First-principles data

| Compound | Symmetry | System | Functional | Remark | Result | measured |
|---|---|---|---|---|---|---|
| tetragonal Mo3W2Ru | No. 123 | - | r2SCAN | - | formation energy 0.12 eV/atom | - |
| cubic MgTi2O4 | No. 227 | -1% uniaxial strain along [001] | GFN1-xTB (tight binding) | - | volume 9.2 Å³/atom | - |
| rhombohedral PbMgSeTe | No. 160 | - | LDA | doubtful: the gap is so narrow that the bands may be inverted | mean electron effective mass 0.21 m_e | - |
| Sr2SBr2 | R-3m | - | r2SCAN+rVV10 | - | volume 32.5 Å³/atom | - |
| trigonal W3VC2Si2 | No. 156 | - | MS0 | - | theoretical band gap 0.00 eV | - |
| VSe2 | P42/mnm | - | PBEsol | - | density 5.919 g/cm³; mean distance to the nearest neighbour 2.403 Å; lattice constant a 5.971 Å; lattice constant c 3.287 Å; mean distance from the Se site to its 3 nearest neighbours 2.425 Å | - |
| monoclinic NbVO5 | No. 11 | - | SCAN+rVV10 | doubtful: the cell isn't fully relaxed | theoretical band gap 2.13 eV | - |
| tetragonal HfV3P2 | No. 107 | +1.5% biaxial strain in the (110) plane | PET-OMAD-S (machine-learned potential) | without LO-TO splitting | highest zone-center phonon frequency 396 cm-1 | - |
| orthorhombic TaMnIrNi | No. 47 | - | MACE-MPA-0 (machine-learned potential) | - | shear modulus (Hill average) 111.8 GPa; Young's modulus (Hill average) 286.4 GPa; Poisson's ratio (Hill average) 0.280; longitudinal speed of sound in a polycrystal 5.015 km/s; transverse speed of sound in a polycrystal 2.771 km/s; elastic Debye temperature 382.6 K | - |
| orthorhombic ordered CaS0.25Se0.75 | No. 65 | - | PBEsol | - | volume 24.5 Å³/atom | - |
| tetragonal CaMgAu2 | No. 123 | - | PBEsol | - | elastic constant C13 58.26 GPa; elastic constant C33 113.7 GPa; elastic constant C44 34.35 GPa; Drude plasma energy (mean over directions) 7.037 eV; Drude plasma energy (in the basal plane) 7.014 eV; Drude plasma energy (along c) 7.083 eV | - |
| BaSrN2Cl | P-1 | - | r2SCAN | - | density of states within about 0.4 eV of the Fermi level 0.396 states/eV per atom; highest zone-centre vibration of the computed cell 1275 cm⁻¹; energy of mixing from Sr2N2Cl and Ba2N2Cl in the C2/c structure 12.15 meV/atom | - |
| tetragonal ordered MgSn0.5Ge0.5As2 | No. 82 | - | WC | - | volume 26.5 Å³/atom | - |
| tetragonal Sr2Ir2GaGe | No. 99 | - | r2SCAN | - | volume 23.3 Å³/atom | - |
| Mg3ZnSe4 | P-43m | - | r2SCAN | - | hole mass (harmonic mean over directions) 0.488 m_e; energy of mixing from ZnSe and MgSe in the F-43m structure 11.57 meV/atom | - |
| monoclinic ordered Hf0.25Zr0.75Ta0.5Nb0.5Ge | No. 5 | - | r2SCAN | - | density 9.636 g/cm³; mean distance to the nearest neighbour 2.769 Å; lattice constant a 5.464 Å; lattice constant b 14.90 Å; lattice constant c 5.464 Å; β of the conventional cell 90.92 ° | - |
| orthorhombic BaO2 | No. 63 | - | r2SCAN | - | volume 20.4 Å³/atom | BaO2 (I4/mmm): volume = 16.52 Å³/atom (diffraction) |
| Co3NiCu2In2 | Fmmm | - | r2SCAN+rVV10 | doubtful: it relaxed to a cell whose proportions differ from the given one's by over 8% | volume 13.2 Å³/atom | - |
| hexagonal YInCO | No. 186 | - | HSE06 | - | elastic Debye temperature 469.4 K | - |
| monoclinic Y6P3TeSe2 | No. 12 | - | r2SCAN | without LO-TO splitting | highest zone-center phonon frequency 328 cm-1 | - |
| orthorhombic ordered BaLaCuS2Te0.5Se0.5 | No. 38 | - | PBEsol | - | volume 27.1 Å³/atom | - |
| tetragonal Al2BP3 | No. 119 | +6.75% shear strain between [001] and [110] | HSE06 | - | theoretical smallest direct gap 1.783 eV | - |
| Ru2CoAl3 | P-3m1 | - | rSCAN | - | volume 12.6 Å³/atom | - |
| monoclinic CaH4O2Br2 | No. 12 | - | B3LYP | - | volume 20.2 Å³/atom | - |